Task: estimate the G0W0@r2SCAN result for tetragonal ordered Mg0.2Cd0.8S (No. 82).
Answer: calculated target G0W0 bandgap for the scissors-shifted spectrum 2.91 eV and calculated Eg (G0W0) 2.91 eV

Task: estimate the G0W0@r2SCAN result for antiperovskite Sr3SbN (No. 221) (gap: G0W0, wavelength: 193, thickness: 500).
Answer: calculated target G0W0 bandgap for the scissors-shifted spectrum 1.17 eV
In experiments on it, the band gap is 1.15 eV (powder, diffuse reflectance).